Simulation summary

| Compound | Symmetry | System | Functional | Remark | Highest zone-center phonon frequency [cm⁻¹] | experimental value |
|---|---|---|---|---|---|---|
| Ba$_2$Bi$_2$O$_2$S$_3$ | C2/m, #12 | - | MACE-MPA-0 (machine-learned potential) | without LO-TO splitting | 575 | - |
| AlCGaLaMn$_2$ | P4mm, #99 | - | DFT (PBEsol) | without LO-TO splitting | 550 | - |
| Au$_5$Pb intermetallic | R32, #155 | - | DFT (PBEsol) | without LO-TO splitting | 130 | - |
| Al2SiO5 | Cmcm | on the lattice of Al2TiO5 | DFT (PBEsol) | without LO-TO splitting | 873 | - |
| sulphur | Cmme, #67 | under an applied pressure of 1 GPa | rVV10 | without LO-TO splitting | 704 | S (Fddd) at ambient pressure: highest zone-centre phonon = 476.8 cm⁻¹ (vibrational spectroscopy below 20 K) |
| strontium iridium aluminum silicide (Sr$_2$Ir$_2$AlSi) | P4mm, #99 | - | HSE06 hybrid DFT | without LO-TO splitting | 364 | - |
| HfAu$_2$Ga intermetallic | P4/mmm, #123 | - | SevenNet-l3i5 (machine-learned potential) | doubtful: it relaxed to a cell whose proportions differ from the given one's by over 8%; without LO-TO splitting | 141 | - |
| ordered Hg$_{0.5}$Zn$_{0.5}$S$_{0.5}$Te$_{0.5}$ | R3m, #160 | - | Stillinger-Weber (force field) | without LO-TO splitting | 406 | - |
| rock-salt PbSe | Fm-3m | +5.4% shear strain between [001] and [110] | DFT-LDA | without LO-TO splitting | 54 | unstrained PbSe (rock-salt, Fm-3m): zone-centre TO phonon = 44.4 cm⁻¹ |
| Cd$_2$GeSe$_4$ | I-4, #82 | - | PET-MAD-S 1.6 (machine-learned potential) | without LO-TO splitting | 274 | - |
| TiAgZn$_2$ intermetallic | Fm-3m, #225 | - | PET-OMat-S (machine-learned potential) | without LO-TO splitting | 223 | - |
| Ba2LuPO6 | Fm-3m | - | DFT (PBEsol) | without LO-TO splitting | 751 | - |